DFT results

BaCO3 (barium carbonate) (R3m)
functional: DFT (r2SCAN)
volume: 15 Å³/atom
observed: BaCO3 (Pnma): volume = 15.19 Å³/atom (diffraction)

Sr2IrH5 (I4mm)
functional: PBEsol+D3(BJ)
remark: doubtful
total (electronic + ionic) dielectric constant: 14